DFT results

At the DFT-r2SCAN level, Zn2GeO3 [Fm-3c] shows a volume of 13 Å³ per atom.
At the r²SCAN+rVV10 level, ZnAl2TaS6 [P-1] shows a volume of 20 Å³ per atom.
According to r²SCAN+rVV10, Zn3Sn3P4 [I-4m2] has a volume of 23 Å³ per atom.
According to r²SCAN+rVV10, CoRhZrTe6 [P-31m] has a volume of 26 Å³ per atom.
At the r²SCAN+rVV10 level, Pt3GeSe5 [Pnma] shows a volume of 21 Å³ per atom.
Experimentally, K4Cu4OCl10 (C2/c) has a volume of 25.00 Å³/atom (diffraction). At the r²SCAN+U level, ponomarevite (K4Cu4OCl10) shows a volume of 25 Å³ per atom.
At the r²SCAN+rVV10 level, GaSn2Sb [I-42m] shows a volume of 32 Å³ per atom.
At the DFT-r2SCAN level, Li5Fe3Zr2Ti2O15 [C2/c] shows a volume of 10 Å³ per atom.
At the DFT-r2SCAN level, ZrOsSi [P-62m] shows a volume of 16 Å³ per atom.
According to DFT-r2SCAN, Ru2WO6 [P21/c] has a volume of 11 Å³ per atom.
At the DFT-r2SCAN level, CaAgSF [P4/nmm] shows a volume of 17 Å³ per atom.
At the r²SCAN+rVV10 level, Bi2ZrSnS6 [P21/m] shows a volume of 24 Å³ per atom.